Computed values

Crystal & Symmetry & Case & experiment & Theory & Remark & Result \\
\hline
monoclinic Zn₄HfSnO₈ & P2/m & nitrogen on the oxygen site (N(O)) (next to 2 Sn and 2 Zn), 1 in 16 & - & r²SCAN & - & substitution energy E_sub 4.72 eV \\
triclinic Cd₃Hg₂STe₄ & P1 & (010) face, 6.7 Å film & - & r²SCAN & - & calculated band-gap energy 1.55 eV \\
tetragonal MnFeAl₂ & I-4m2 & germanium on the aluminum site (Ge(Al)) (site 2 of 2), 1 in 18 & - & r²SCAN & - & DOS within ~0.4 eV of E_F 0.493 states/eV per atom; DOS spin polarization near E_F -56.09 %; total magnetic moment per cell 47.57 μB; largest on-site spin moment 3.144 μB \\
tetragonal CsRbCaCl₄ & I4mm & (100) face, 8.0 Å film & - & GAM & doubtful: it includes the strain energy of another functional's geometry & surface energy σ 0.19 J/m^2 \\
Ti₆In₂N & - & (111) slab, about 10 Å thick (on the ordered crystal's own axes) & - & r²SCAN & - & DOS within ~0.2 eV of E_F 1.199 states/eV per atom \\
orthorhombic Ti₄Ni₂P₃ & Amm2 & - & - & HSE & - & DOS within ~0.4 eV of E_F 0.352 states/eV per atom \\
hexagonal La₃Pd₂CuIn₃ & P-62m & (10-10) face, 6.6 Å film & - & SG4 & - & electron work function 2.55 eV \\
double perovskite Ba₂CdReO₆ & - & lutetium on the barium site (Lu(Ba)), 1 in 8 & - & r²SCAN & - & lattice parameter a 8.291 angstrom; doped-site bond distance d_avg, averaged over the 12 nearest neighbours 2.765 angstrom; per-atom volume change ΔV/V_0 -1.698 % \\
tetragonal MnCo₂Sn & P4/mmm & germanium on the tin site (Ge(Sn)), 12.5% Ge & - & GGA-PBEsol & - & DOS within ~0.4 eV of E_F 0.541 states/eV per atom; DOS spin polarization near E_F 33.01 %; total magnetic moment per cell 40.01 μB; largest on-site spin moment 3.187 μB \\
monoclinic CdZn₂O₃ & Pm & - & - & DD-r2SCANH & - & calculated widest DOS gap near the Fermi level E_F 2.063 eV; calculated ε(lowest unoccupied) − ε(highest occupied) 2.063 eV \\
orthorhombic CdZn₂Te₃ & Cmc2₁ & - & - & bond-order (force field) & without LO-TO splitting & ω_max(Γ) 240 cm^-1 \\
Nb2MnSi2 & P4/mbm & (100) surface, 9.5 Å film & - & r2SCAN+rVV10 & not the ground state & DOS within ~0.2 eV of E_F 0.694 states/eV per atom; DOS spin polarization near E_F 1.21 %; largest on-site spin moment 3.820 μB \\
rhombohedral Zr₂Ni₃Sn₂ & R3m & (11-20) face, 10.9 Å film & - & GGA-PBEsol & - & electron work function 4.15 eV \\
cubic CoAlSi & F-43m & copper on the cobalt site (Cu(Co)), 1 in 8 & - & SOGGA & - & substitution energy E_sub 0.56 eV \\
orthorhombic TiNi₅ & Cmmm & - & - & EAM (force field) & - & atomic volume 11.7 Å³ per atom \\
CaTlI₃ & - & cadmium on the thallium site (Cd(Tl)) in a sheet, 1 in 6 & - & LDA & doubtful: it includes the strain energy of another functional's geometry & substitution energy E_sub 1.56 eV \\
Au2CuSn3 & C2/m & (100) surface, 19.5 Å film & - & r²SCAN & - & DOS within ~0.2 eV of E_F 0.363 states/eV per atom \\
ScOBr & Pmmn & - & volume 20.36 Å³/atom (293 K, diffraction) & r2SCAN+D3(BJ) & - & atomic volume 20.2 Å³ per atom \\
tetragonal Nb₂RuIr₉ & P4/mmm & neutral ruthenium vacancy (V(Ru)), 48-atom cell & - & GGA-PBEsol & - & DOS within ~0.4 eV of E_F 0.697 states/eV per atom \\
orthorhombic Mg₂SiO₄ & Cmc2₁ & copper on the magnesium site (Cu(Mg)) (4-fold site), 1 in 20 & - & HSE & - & substitution energy E_sub 4.24 eV \\
hexagonal RbZnP & P-6m2 & - & - & r2SCAN+D3(BJ) & - & atomic volume 25.5 Å³ per atom \\
NaCl-type ScSe & - & - & - & r²SCAN & - & DOS within ~0.4 eV of E_F 0.599 states/eV per atom \\
cubic TaPdCu₄ & F-43m & - & - & HISS & - & DOS within ~0.4 eV of E_F 0.346 states/eV per atom \\
Mg6S5Se & C2/m & - & - & WC & doubtful: it includes the strain energy of another functional's geometry & enthalpy of formation -1.47 eV atom⁻¹ \\
MnAu3 & I4/mmm & (100) surface, 4.0 Å film & - & r²SCAN & - & net magnetic moment μ 1.16 μB/atom \\
Pb4CdS5 & I4/m & - & - & HSE & - & calculated band-gap energy 1.45 eV \\
Sc8Te3S & I4mm & - & - & PET-MAD-S 1.6 (machine-learned potential) & - & bulk modulus B_0 44 GPa \\
CoZnSn & - & (100) slab, about 10 Å thick (on the ordered crystal's own axes), with Fe for the outermost Co & - & HSE & doubtful: the cells may be in different spin or electronic states, so their differences needn't come from the stated change & DOS within ~0.2 eV of E_F 0.276 states/eV per atom \\
SrAgCrSe3 & P21/m & neutral Sr vacancy, 24-atom cell, from the pure elements & - & GGA-PBEsol & - & defect formation enthalpy ΔH_f 4.46 eV \\
monoclinic Y₆C₂PS₃ & C2/m & - & - & GGA-PBEsol & - & θ_D^el 477.6 K \\
Mg₂MnI₆ & - & neutral magnesium vacancy (V(Mg)) in a sheet, 36-atom cell & - & r²SCAN & - & thickness excluding van der Waals radii 3.398 angstrom; mean outward NN displacement Δr around the defect 0.063 angstrom; max. displacement of host atoms 0.154 angstrom \\
tetragonal TiNb₄C₄ & I4/m & oxygen on the carbon site (O(C)), 1 in 16 & - & r2SCAN+D3(BJ)-ATM & - & substitution energy E_sub -2.13 eV \\